Task: estimate the r2SCAN result for the (10-10) surface of ZnNiY [P-62m] (non-spin-polarized).
Answer: surface energy 1.39 J/m^2

Q: What does Boltzmann equation in PET-OMat, on a structure that the potential relaxed and DFT didn't give for CuGd2RbS4 [Cmcm] (temperature: 300) (remark: without scattering by spins)?
A: The average phonon thermal conductivity at 300 K from Boltzmann transport with an ML potential is 2.49 W m⁻¹ K⁻¹, the maximum directional lattice thermal conductivity κ_lat at T = 300 K (BTE with MLIP force constants) is 3.58 W m⁻¹ K⁻¹, the smallest principal value of the MLIP-based BTE lattice thermal conductivity tensor at 300 K is 1.94 W m⁻¹ K⁻¹, the lattice thermal conductivity anisotropy ratio κ_max/κ_min at 300 K (BTE, machine-learned potential) is 1.84, the directionally averaged lattice thermal conductivity κL of the isotopically pure crystal at 300 K from the phonon BTE with an ML potential is 2.52 W m⁻¹ K⁻¹ and the lattice contribution to the a-axis thermal conductivity at 300 K (MLFF + BTE) is 3.58 W m⁻¹ K⁻¹.

Task: estimate the r2SCAN result for Al2Zn2La [I4/mmm].
Answer: E_form -0.51 eV atom⁻¹

Q: What does r2SCAN give for ZnZr6Te2 [P-62m]?
A: The D_calc is 7.34 g/cm3, the energy relative to competing phases is -40 meV/atom, the cohesive energy is 5.08 eV atom⁻¹ and the density of states at the Fermi level is 0.41 per eV per atom.

Q: What does r²SCAN0 give for Ba3SiO5 [I4/mcm]?
A: The static dielectric constant κ is 20.6.

Task: estimate the r²SCAN+rVV10 result for Cd2CsBr5 [P21/m] (remark: without LO-TO splitting).
Answer: highest optical phonon frequency at Γ 232 cm⁻¹

Q: What does r²SCAN+rVV10 give for La5SbTe4 [I4/mmm]?
A: The total magnetic moment per atom is 0.00 μB/atom.

Q: What does HSE06 give for GaO [Imm2]?
A: The calculated Eg (direct) is 2.84 eV.

Task: estimate the AMSET without the carriers' screening of phonons (r²SCAN's bands fitted to HSE06's, with spin-orbit coupling) result for defect chalcopyrite zinc thiogallate.
Answer: polar optical phonon (POP) fraction of intrinsic hole scattering at 600 K 93 %, ratio of the maximum p-type power factor along the best axis to the worst-axis power factor at the same carrier concentration (AMSET, 600 K) 1.2, maximum p-type power factor along the best axis at 600 K from AMSET 16.9 μW/(cm K²), AMSET electrical conductivity at 600 K for a hole concentration of 10¹⁹ cm⁻³ 9 S/cm and μp from AMSET at 600 K and 10¹⁹ holes/cm³ 6 cm²/Vs

Task: estimate the r²SCAN, for the best-conducting or the mean polarisation result for Rh6PrGe4 [P-6m2] (remark: above a zero of ε1 at 0.60 eV that is too damped to count).
Answer: lowest plasmon energy (best-conducting or mean polarization) 18.38 eV

Task: estimate the r2SCAN result for CrAl7 [Fm-3m].
Answer: hyperbolic bandwidth 0.00 eV, CIELAB chroma 4, lightness L* 90, CIE a* -2, yellowness (b*) 4 and smallest principal value of ħω_p 6.70 eV

Q: What does r²SCAN with independent particles and HSE06's gap, at long wavelengths give for Hg2Nb2O7 [Fd-3m] (gap: HSE06, wavelength: 589, thickness: 500)?
A: The index of refraction n(λ → ∞) at the independent-particle level is 2.43 and the Δn(ω→0) in the IPA is 0.000.

Q: What does r2SCAN give for AlZnON [Pmc21]?
A: The maximum directional lattice thermal conductivity at 300 K from the Boltzmann transport equation with r2SCAN is 28.95 W m⁻¹ K⁻¹ and the lattice thermal conductivity enhancement on isotopic purification at 300 K (r2SCAN) is 3.8 %.

Task: estimate the HSEsol result for fergusonite LaNbO4 [C2/c].
Answer: high-frequency dielectric constant 4.28, min. optical phonon freq. (Γ point) 116 cm⁻¹ and maximum phonon frequency ω_max at Γ (with NAC) 849 cm⁻¹

Experiment gives CO2 (solid, Pa-3) a density of 1.56 g/cm³ (solid).
Q: What does rev-vdW-DF2 give for carbon dioxide phase III?
A: The D_calc is 1.64 g/cm3 and the energy relative to competing phases is 7 meV/atom.

Q: What does r2SCAN give for Al8Fe4Sc [I4/mmm]?
A: The E_form is -0.37 eV atom⁻¹.

Q: What does PBEsol give for Tc2Ge [Pnma]?
A: The D_calc is 10.62 g/cm3, the energy relative to competing phases is 159 meV/atom and the density of states at the Fermi level is 1.04 per eV per atom.

Task: estimate the r2SCAN result for beryllium aluminate [Pnma].
Answer: high-frequency dielectric constant 2.99, min. optical phonon freq. (Γ point) 161 cm⁻¹ and maximum phonon frequency ω_max at Γ (with NAC) 1099 cm⁻¹

Task: estimate the r²SCAN+U result for Mo2FeKO8 [P-3m1].
Answer: G 24 GPa and Young modulus 60 GPa

Q: What does r2SCAN give for VMgF5 [C2/c] (remark: the magnetic order is undecided)?
A: The largest local moment is 1.51 μ_B and the magnetisation μ0M is 0.27 T.

Q: What does r2SCAN give for Ta2AsO6F [Imma]?
A: The average volume per atom is 13.8 Å³ per atom.

Task: estimate the r²SCAN+D4 result for SiTeS [P21/c].
Answer: E_form -0.41 eV atom⁻¹

Q: What does Boltzmann equation in r²SCAN give for tristrontium aluminate [I4/mmm]?
A: The fractional contribution of intermode tunnelling to κph at T = 300 K from the phonon Boltzmann equation in r2SCAN is 5.48 %, the ratio of κL in the most conductive direction to that in the least conductive at 300 K (Boltzmann transport, r²SCAN) is 1.61, the lattice thermal conductivity along the least conductive direction at 300 K (BTE, r2SCAN) is 6.32 W m⁻¹ K⁻¹, the mean relative phonon linewidth at 300 K (BTE, r2SCAN) is 1.79 % and the directionally averaged lattice thermal conductivity κL at 300 K from the r2SCAN phonon BTE is 8.90 W m⁻¹ K⁻¹.

Experiment gives NiZr2 (I4/mcm) a Young's modulus of 76.82 GPa (polycrystal, film, nanoindentation).
Task: estimate the r2SCAN result for C16 NiZr2.
Answer: G 18 GPa and Young modulus 52 GPa

Task: estimate the r2SCAN result for the (021) surface of Ga2Sr2S5 [Pbca].
Answer: surface energy 0.62 J/m^2

Q: What does AMSET without the carriers' screening of phonons (r²SCAN's bands fitted to HSE06's, with spin-orbit coupling) give for Hf2ZrN4 [Cmcm]?
A: The polar optical phonon (POP) fraction of intrinsic electron scattering at 600 K is 97 %, the AMSET peak σS² along the most favourable axis divided by σS² along the least favourable axis at equal n-type doping and 600 K is 2.3, the (S²σ)_max along the best-performing axis (n-type, T = 600 K, AMSET) is 10.6 μW/(cm K²), the electrical conductivity σ calculated with AMSET for 10¹⁹ cm⁻³ electron doping at 600 K is 42 S/cm and the μe (n = 10¹⁹ cm⁻³, 600 K, AMSET) is 27 cm²/Vs.

Task: estimate the HSE06 result for HgAg2SiSeS3 [Cm].
Answer: calculated Eg (direct) 1.54 eV, calculated band gap including spin-orbit coupling 1.34 eV, D_calc 5.50 g/cm3 and energy relative to competing phases 26 meV/atom

Task: estimate the Boltzmann equation in r²SCAN+rVV10 result for MgCdSn2P4 [I-4].
Answer: fractional contribution of intermode tunnelling to κph at T = 300 K from the phonon Boltzmann equation in r2SCAN 0.34 %, ratio of κL in the most conductive direction to that in the least conductive at 300 K (Boltzmann transport, r²SCAN) 1.00, lattice thermal conductivity along the least conductive direction at 300 K (BTE, r2SCAN) 14.57 W m⁻¹ K⁻¹, mean relative phonon linewidth at 300 K (BTE, r2SCAN) 0.59 % and directionally averaged lattice thermal conductivity κL at 300 K from the r2SCAN phonon BTE 14.57 W m⁻¹ K⁻¹

Task: estimate the r2SCAN result for RuCoEr [Imma].
Answer: E_form -0.31 eV atom⁻¹

Task: estimate the r2SCAN result for Sc4As3Se [Cmmm].
Answer: bulk elastic modulus 91 GPa

Task: estimate the r2SCAN result for the (211) surface of cadmium diarsenide [I4122] (remark: may be polar).
Answer: surface energy 0.63 J/m^2

Task: estimate the Ziman's formula (on r²SCAN's electron-phonon coupling, with PBEsol's spin-orbit correction) result for Mo2TaB2 [P4/mbm].
Answer: d ln ρe-ph/dT at T = 300 K (r2SCAN, SOC-corrected where applicable) 0.393 % per K